Calculated properties

DFT (PBE) run on TiCrN2 (P4/mmm) finished: elastic stiffness coefficient c12 = 174.9 GPa, elastic stiffness coefficient c13 = 103.5 GPa, elastic stiffness coefficient c33 = 587.7 GPa, elastic stiffness coefficient c44 = 126.7 GPa, largest local magnetic moment (spin contribution) = 2.431 Bohr magnetons, Hill-averaged Poisson ratio = 0.237
DFT (PBEsol) run on full-Heusler Co2MnGe finished: elastic stiffness coefficient c12 = 183.3 GPa, elastic stiffness coefficient c44 = 143.7 GPa, largest local magnetic moment (spin contribution) = 2.994 Bohr magnetons, Hill-averaged Poisson ratio = 0.301, longitudinal sound velocity vl (polycrystalline) = 6.354 km s⁻¹, isotropic aggregate VS = 3.392 km s⁻¹ [lab value: ordered moment 3.61 μB (for Mn, spin moment, neutron scattering)]
DFT (PBE) run on Co (Fm-3m) finished: elastic stiffness coefficient c12 = 164.6 GPa, elastic stiffness coefficient c44 = 145.8 GPa, largest local magnetic moment (spin contribution) = 1.773 Bohr magnetons [lab value: C12 160 GPa (298 K), C44 92 GPa (298 K); Co (cubic close-packed (fcc), nanocrystalline, Fm-3m): ordered moment 1.8 μB (film, 21.6 nm, for Co, 300 K, SQUID magnetometry)]
DFT (PBEsol) run on α-iron (remark: doubtful) finished: elastic stiffness coefficient c12 = 171.0 GPa, elastic stiffness coefficient c44 = 124.0 GPa [lab value: C12 138.1 GPa (measured constants extrapolated to 0 K), C44 112 GPa (bcc, extrapolated to 0 K)]
DFT (PBEsol) run on L12 FePd3 finished: elastic stiffness coefficient c12 = 168.3 GPa, elastic stiffness coefficient c44 = 109.9 GPa, largest local magnetic moment (spin contribution) = 3.249 Bohr magnetons, Hill-averaged Poisson ratio = 0.327, longitudinal sound velocity vl (polycrystalline) = 5.232 km s⁻¹, isotropic aggregate VS = 2.656 km s⁻¹ [lab value: C44 90 GPa (L12 ordered (Cu3Au type), 80 K), ordered moment 2.73 μB (Cu3Au type, for Fe, 300 K, neutron diffraction and magnetization)]
DFT (PBE) run on fcc nickel finished: elastic stiffness coefficient c12 = 156.8 GPa, elastic stiffness coefficient c44 = 127.8 GPa, largest local magnetic moment (spin contribution) = 0.649 Bohr magnetons, Hill-averaged Poisson ratio = 0.294, longitudinal sound velocity vl (polycrystalline) = 5.981 km s⁻¹, isotropic aggregate VS = 3.230 km s⁻¹ [lab value: C12 154.9 GPa (single crystal, 300 K), C44 118.5 GPa (single crystal, magnetically saturated), ordered moment 0.6 μB (fcc, for Ni, 0 K, neutron diffraction), Poisson's ratio 0.3 (annealed), longitudinal speed of sound 5.83 km/s, transverse speed of sound 3 km/s (polycrystal, 295 K)]
r2SCAN meta-GGA run on PtMn (P4/mmm) (remark: not the ground state) finished: elastic stiffness coefficient c12 = 101.5 GPa, elastic stiffness coefficient c13 = 156.4 GPa, elastic stiffness coefficient c33 = 239.4 GPa, elastic stiffness coefficient c44 = 108.7 GPa, largest local magnetic moment (spin contribution) = 4.091 Bohr magnetons, Hill-averaged Poisson ratio = 0.307 [lab value: ordered moment 4.3 μB (for Mn, neutron diffraction)]
DFT (PBEsol) run on MnAu (Pm-3m) (remark: not the ground state) finished: elastic stiffness coefficient c12 = 131.5 GPa, elastic stiffness coefficient c44 = 83.60 GPa, largest local magnetic moment (spin contribution) = 3.801 Bohr magnetons, Hill-averaged Poisson ratio = 0.377 [lab value: MnAu (CsCl type, tetragonally distorted at room temperature, P4/mmm): ordered moment 4.6 μB (for Mn, extrapolated to 0 K)]
DFT (PBE) run on CoMoSi (F-43m) finished: elastic stiffness coefficient c12 = 153.7 GPa, elastic stiffness coefficient c44 = 85.02 GPa, largest local magnetic moment (spin contribution) = 0.444 Bohr magnetons, Hill-averaged Poisson ratio = 0.324, longitudinal sound velocity vl (polycrystalline) = 6.648 km s⁻¹, isotropic aggregate VS = 3.393 km s⁻¹
DFT (PBEsol) run on MnAl2 (Fm-3m) finished: elastic stiffness coefficient c12 = 65.60 GPa, elastic stiffness coefficient c44 = 33.77 GPa, largest local magnetic moment (spin contribution) = 2.647 Bohr magnetons, Hill-averaged Poisson ratio = 0.337, longitudinal sound velocity vl (polycrystalline) = 5.829 km s⁻¹, isotropic aggregate VS = 2.888 km s⁻¹